DFT results

With r2SCAN, we obtain for Zn6Te5O [Pm] a computed band gap of 0.00 eV.
Calculations on Hf3SnSe5Te3 [P3m1] with rev-vdW-DF2 yield a computed band gap of 0.00 eV.
With HSE06, we obtain for TaNb5N10 [Cm] a computed band gap of 1.81 eV.
Calculations on Ti4Ru3Al [Pmmm] with r2SCAN yield a computed band gap of 0.00 eV.
Calculations on ZnSiN2 [P3m1] (at 12 GPa) with mTASK yield a computed band gap of 2.15 eV.
Calculations on V2Pt3Zn [P4/mmm] with r2SCAN yield a computed band gap of 0.00 eV.
Calculations on GaB2P2Sb [P3m1] (at 5 GPa) with r2SCANh yield a computed band gap of 0.77 eV.
Calculations on Ba3Sc4O9 [R-3m] with B3PW91 yield a computed band gap of 5.32 eV.
With HSE12s+SOC, we obtain for MnP-type PtGe [Pnma] (-0.75% biaxial strain in the (100) plane) a computed band gap of 0.00 eV. Experimentally, unstrained PtGe (B31, Pnma) has a band gap of 0 eV (a metal, no gap).
With r2SCAN+D4, we obtain for BaSi2 [P4332] (-1.2% biaxial strain in the (001) plane) (remark: doubtful: the gap is so narrow that the bands may be crossed or inverted) a computed band gap of 0.13 eV. In experiments on unstrained BaSi2 (orthorhombic, BaSi2 type, Pnma), the band gap is 1.3 eV (300 K, indirect; one of two listed values).
Calculations on Hf2Mn3Fe [R-3m] with HSEsol yield a computed band gap of 0.00 eV.
With LDA, we obtain for FePdPt2 [P4/mmm] (-0.75% uniaxial strain along [110]) a computed band gap of 0.00 eV.
Calculations on ilmenite-type ZnSnO3 [R-3] with HISS yield a computed band gap of 4.42 eV. Experimentally, it has a band gap of 3.7 eV (powder, optical absorption).
Calculations on ZrSiC2 [P3m1] with HSE06 yield a computed band gap of 1.47 eV.
Calculations on PtCuZn4 [C2/m] with HSE06 yield a computed band gap of 0.00 eV.
Calculations on TiVTaC3 [Imm2] with mBEEF yield a computed band gap of 0.00 eV.
Calculations on InAl3Ga2N6 [Cm] (+3% biaxial strain in the (001) plane) with HSE06 yield a computed band gap of 3.27 eV.
With PBEsol, we obtain for VPdGa2 [P4/mmm] a computed band gap of 0.00 eV.
With HSE06, we obtain for Pb3Bi2S6 [R-3m] a computed band gap of 1.15 eV.
With rSCAN, we obtain for LiTaPtHg [F-43m] (on the lattice of LiTaPtZn) a computed band gap of 1.31 eV.
Calculations on Ti2MoSi2 [C2/m] (on the lattice of Ti2MoAl2) with PBEsol yield a computed band gap of 0.00 eV.
Calculations on MgLuNS [P4/mmm] (on the lattice of MgScNS) with HSE06 yield a computed band gap of 1.49 eV.
With HSE06+D3(BJ), we obtain for C2Cl4S2 [P21/c] (at 1.5 GPa) a computed band gap of 4.20 eV.
Calculations on WTa2S5Te [P3m1] with HSEsol yield a computed band gap of 0.00 eV.